First-principles data

Formula & Symmetry & measured & Method & Remark & Result \\
\hline
CsLiSO$_4$ & F$\bar{4}$3m, no. 216 & - & vdW-DF2 & - & ν$_H$ 0.273; longitudinal sound velocity v$_l$ (polycrystalline) 4.690 km s⁻¹; isotropic aggregate V$_S$ 2.622 km s⁻¹; elastic-constant Debye temperature T$_D$ 333.6 K \\
Ti₂CoRuPt₂Al₂ & No. 21 & - & HSE06 & - & ν$_H$ 0.279; longitudinal sound velocity v$_l$ (polycrystalline) 5.803 km s⁻¹; isotropic aggregate V$_S$ 3.211 km s⁻¹; elastic-constant Debye temperature T$_D$ 440.4 K \\
Ba$_2$NiSeO$_6$ & Fm$\bar{3}$m, no. 225 & - & HSE06 & not the ground state & ν$_H$ 0.268; longitudinal sound velocity v$_l$ (polycrystalline) 5.899 km s⁻¹; isotropic aggregate V$_S$ 3.321 km s⁻¹; elastic-constant Debye temperature T$_D$ 474.6 K \\
TiMoSi$_2$ & Pmm2, no. 25 & - & PBEsol & - & ν$_H$ 0.300; longitudinal sound velocity v$_l$ (polycrystalline) 7.002 km s⁻¹; isotropic aggregate V$_S$ 3.742 km s⁻¹; elastic-constant Debye temperature T$_D$ 512.9 K \\
BaSrMgMoO$_6$ & F$\bar{4}$3m, no. 216 & - & HSE06 & - & ν$_H$ 0.246; longitudinal sound velocity v$_l$ (polycrystalline) 6.582 km s⁻¹; isotropic aggregate V$_S$ 3.818 km s⁻¹; elastic-constant Debye temperature T$_D$ 540.3 K \\
Ba$_2$Mn$_4$Pb$_3$Ge & Amm2, no. 38 & - & PBEsol & not the ground state & ν$_H$ 0.277; longitudinal sound velocity v$_l$ (polycrystalline) 3.131 km s⁻¹; isotropic aggregate V$_S$ 1.740 km s⁻¹; elastic-constant Debye temperature T$_D$ 197.2 K \\
Y$_3$AlO & Pm$\bar{3}$m, no. 221 & - & BEEF-vdW & - & ν$_H$ 0.252; longitudinal sound velocity v$_l$ (polycrystalline) 5.612 km s⁻¹; isotropic aggregate V$_S$ 3.232 km s⁻¹; elastic-constant Debye temperature T$_D$ 385.7 K \\
Y$_2$NiP & Amm2, no. 38 & - & PBEsol & - & ν$_H$ 0.256; longitudinal sound velocity v$_l$ (polycrystalline) 5.483 km s⁻¹; isotropic aggregate V$_S$ 3.141 km s⁻¹; elastic-constant Debye temperature T$_D$ 385.3 K \\
TiAuGa & F$\bar{4}$3m, no. 216 & - & PBEsol & - & ν$_H$ 0.333; longitudinal sound velocity v$_l$ (polycrystalline) 4.561 km s⁻¹; isotropic aggregate V$_S$ 2.284 km s⁻¹; elastic-constant Debye temperature T$_D$ 290.3 K \\
beta-SrBr2 & Fm-3m & - & PBEsol & - & ν$_H$ 0.340; longitudinal sound velocity v$_l$ (polycrystalline) 3.339 km s⁻¹; isotropic aggregate V$_S$ 1.645 km s⁻¹; elastic-constant Debye temperature T$_D$ 172.2 K \\
Pd$_7$Sb & Fm$\bar{3}$m, no. 225 & - & HSE06 & - & ν$_H$ 0.419; longitudinal sound velocity v$_l$ (polycrystalline) 4.252 km s⁻¹; isotropic aggregate V$_S$ 1.586 km s⁻¹; elastic-constant Debye temperature T$_D$ 215.2 K \\
LiScRhSb & F$\bar{4}$3m, no. 216 & - & optB88-vdW & - & ν$_H$ 0.295; longitudinal sound velocity v$_l$ (polycrystalline) 5.048 km s⁻¹; isotropic aggregate V$_S$ 2.724 km s⁻¹; elastic-constant Debye temperature T$_D$ 352.7 K \\
zinc-blende MgSe & F-43m & - & PBEsol & - & ν$_H$ 0.358; longitudinal sound velocity v$_l$ (polycrystalline) 4.557 km s⁻¹; isotropic aggregate V$_S$ 2.142 km s⁻¹; elastic-constant Debye temperature T$_D$ 241.8 K \\
Cs2SiCl6 & Fm-3m & - & PBEsol & - & ν$_H$ 0.275; longitudinal sound velocity v$_l$ (polycrystalline) 2.538 km s⁻¹; isotropic aggregate V$_S$ 1.414 km s⁻¹; elastic-constant Debye temperature T$_D$ 152.8 K \\
CaGa$_2$O$_4$ & Fd$\bar{3}$m, no. 227 & - & PET-MAD-S 1.6 (machine-learned potential) & - & ν$_H$ 0.370 \\
NbV$_3$C$_4$ & Pm$\bar{3}$m, no. 221 & - & r2SCAN & - & ν$_H$ 0.211; longitudinal sound velocity v$_l$ (polycrystalline) 9.804 km s⁻¹; isotropic aggregate V$_S$ 5.935 km s⁻¹; elastic-constant Debye temperature T$_D$ 918.4 K \\
B1 ZrC & - & Poisson's ratio 0.196 (cubic, 293 K, polycrystal average from single-crystal data), longitudinal speed of sound 8.24 km/s (298 K), Debye temperature 649 K (NaCl type, calorimetric) & r2SCAN & - & ν$_H$ 0.201; longitudinal sound velocity v$_l$ (polycrystalline) 8.387 km s⁻¹; isotropic aggregate V$_S$ 5.131 km s⁻¹; elastic-constant Debye temperature T$_D$ 715.7 K \\
Zr6GaSb & Pm-3 & - & PBEsol & - & ν$_H$ 0.319; longitudinal sound velocity v$_l$ (polycrystalline) 4.825 km s⁻¹; isotropic aggregate V$_S$ 2.485 km s⁻¹; elastic-constant Debye temperature T$_D$ 301.5 K \\
Nb$_2$O$_5$ & C2/m, no. 12 & Nb2O5 (P2/m): Poisson's ratio 0.32 (polycrystal, 295 K, sonic resonance) & r2SCAN & - & ν$_H$ 0.326; longitudinal sound velocity v$_l$ (polycrystalline) 5.129 km s⁻¹; isotropic aggregate V$_S$ 2.605 km s⁻¹; elastic-constant Debye temperature T$_D$ 336.6 K \\
K$_2$AsF$_5$ & I4mm, no. 107 & - & PBEsol & doubtful: two programs disagree under PBEsol & ν$_H$ 0.330 \\
Ca$_2$AlAsO$_6$ & Fm$\bar{3}$m, no. 225 & - & PBEsol & - & ν$_H$ 0.219; longitudinal sound velocity v$_l$ (polycrystalline) 8.883 km s⁻¹; isotropic aggregate V$_S$ 5.330 km s⁻¹; elastic-constant Debye temperature T$_D$ 812.4 K \\
HfNi$_3$ & Pm$\bar{3}$m, no. 221 & - & PBEsol & - & ν$_H$ 0.311; longitudinal sound velocity v$_l$ (polycrystalline) 5.179 km s⁻¹; isotropic aggregate V$_S$ 2.711 km s⁻¹; elastic-constant Debye temperature T$_D$ 389.4 K \\
Pt$_2$CuGa & Cmmm, no. 65 & - & PBEsol & - & ν$_H$ 0.352; longitudinal sound velocity v$_l$ (polycrystalline) 4.463 km s⁻¹; isotropic aggregate V$_S$ 2.133 km s⁻¹; elastic-constant Debye temperature T$_D$ 297.7 K \\
SnHf$_2$SiO$_8$ & C2/m, no. 12 & - & r2SCAN & doubtful: two programs disagree under PBEsol & ν$_H$ 0.277; longitudinal sound velocity v$_l$ (polycrystalline) 7.115 km s⁻¹ \\